DFT results

The (110) surface plane of ScBN2 (space group C2/m) (7.8 Å slab) was studied in DFT (PBE), where its nearest-neighbor distance averaged over all atoms equals 1.593 Å, its film thickness measured between the outermost atomic centers equals 8.082 Å and its separation of the closest pair of atoms equals 1.328 Å.
A neutral W-on-Te antisite (WTe) in W2Se3Te (space group P3m1) (periodic cell with 24 atoms) was studied in rev-vdW-DF2, where its average nearest-neighbor outward relaxation at the defect site equals -0.185 Å and its displacement d_max of the most displaced host atom equals 0.206 Å.
MgAlInTiN4 (space group P3m1) was studied in rSCAN (remark: doubtful: it includes the strain energy of another functional's geometry), where its formation energy per atom equals -0.9 eV atom⁻¹.
Ta3Nb (space group Fm-3m) was studied in DFT (PBEsol), where its bulk modulus B0 equals 202 GPa.
The (110) surface plane of RuNiAl2 (space group P4/mmm) (10.5 Å slab) was studied in DFT (PBEsol), where its nearest-neighbor distance averaged over all atoms equals 2.487 Å, its film thickness measured between the outermost atomic centers equals 8.425 Å and its separation of the closest pair of atoms equals 2.414 Å.
Within r2SCAN meta-GGA, a neutral In monovacancy (VIn) (site 1 of 3) in In3Ga4AlP8 (space group Pm) (periodic cell with 32 atoms) is found to have a calculated widest DOS gap near the Fermi level EF of 1.267 eV and a calculated energy gap between occupied and unoccupied states of 0.000 eV.
Within DFT (PBEsol), a neutral Nb monovacancy (VNb) in Ta3Nb2C5 (space group C2/m) (30-atom cell, chemical potentials of the pure elements) is found to have a formation energy E_f of 4.3 eV.
The (001) surface plane of PdNiSi2 (space group P2_1/m) (17.8 Å slab) was studied in r2SCAN meta-GGA, where its work function φ equals 4.7 eV.
Within DFT (PBEsol), the (100) surface plane of MgNiF4 (space group Cmmm) (13.2 Å slab) is found to have a net magnetic moment μ of 0.3 μ_B/atom.
Within LAK, a 2D sheet of SnPtS2Te2 is found to have a work function φ of 4.4 eV.
Within r2SCAN meta-GGA, In3GaTe3Se (space group Immm) is found to have an a-axis lattice constant of 6.072 Å, a lattice constant b of 6.127 Å, a c-axis length of 12.02 Å, a crystallographic density Dx of 6.506 g/cc, a nearest-neighbor distance averaged over all atoms of 2.947 Å and an average distance between In and its 6 nearest neighbours of 3.040 Å.
Within DFT (PBE), CdSnPAs (space group R3m) is found to have a near-Fermi-level density of states (DOS, window half-width ≈ 0.2 eV) of 0.231 states/eV per atom and an average electron speed at the Fermi level of 3.628 10⁵ m/s.
Experiment gives FeB (Pnma) a = 5.51, b = 2.95, c = 4.06 Å (powder, room-temperature XRD, on the paper's own axes) and a density of 6.75 g/cm³. Within DFT (PBEsol), FeB (iron monoboride) (space group Pnma) is found to have an a-axis lattice constant of 5.318 Å, a lattice constant b of 2.939 Å, a c-axis length of 3.958 Å, a crystallographic density Dx of 7.156 g/cc, a nearest-neighbor distance averaged over all atoms of 1.955 Å and an average distance between Fe and its 7 nearest neighbours of 2.120 Å.
Within DFT (PBEsol), TiNb3Li4 (space group Im-3m) is found to have a near-Fermi-level density of states (DOS, window half-width ≈ 0.4 eV) of 0.651 states/eV per atom and an ω_max(Γ) of the simulation cell of 486.4 cm-1.
Within DFT-LDA, the (010) surface plane of FeB-type titanium monosilicide (5.4 Å slab) is found to have a surface energy of 2.3 J/m^2.
In2SeS (space group Pmn21) was studied in DFT (PBE), where its bulk modulus B0 equals 18 GPa.
Within PET-OMat-S (machine-learned potential), V2Te3 (space group R-3) is found to have a formation energy per atom of -0.3 eV atom⁻¹.
A 2D sheet of HfTe2 (hafnium ditelluride) (space group P-3m1) (2 ML) was studied in rev-vdW-DF2, where its work function φ equals 4.9 eV.
Within PBE+D3(BJ), a sheet of PbSnO2 (space group P4/nmm) (1 layer) is found to have a nearest-neighbor distance averaged over all atoms of 2.280 Å, a z_max − z_min of the atomic positions of 2.390 Å and an a-axis lattice constant of 3.914 Å.
The (001) surface of Hf2TaC3 (space group I4/mmm) (13.6 Å film) was studied in DFT (PBEsol), where its surface energy equals 1.9 J/m^2.
S-site Bi (BiS) in Li2S (lithium sulphide) (space group Immm) (biaxial ε∥ = +3.6% on (110), doping level 1/8) was studied in PBE+D3(BJ) (remark: doubtful: it includes the strain energy of another functional's geometry), where its substitution energy equals 4.4 eV.
A neutral In monovacancy (VIn) in orthorhombic indium monosulfide (32-atom supercell, In-rich conditions) was studied in optB86b-vdW (remark: doubtful: it includes the strain energy of another functional's geometry), where its formation energy E_f equals 3.2 eV.
Within rev-vdW-DF2, the (100) surface plane of WMo3 (space group C2/m) (8.9 Å slab) (remark: doubtful) is found to have a near-Fermi-level density of states (DOS, window half-width ≈ 0.2 eV) of 0.891 states/eV per atom.
Within HSE06 hybrid DFT, a 2D sheet of rhombohedral antimony(III) telluride (space group R-3m) (layer count 1) is found to have a calculated smallest direct gap of 1.214 eV.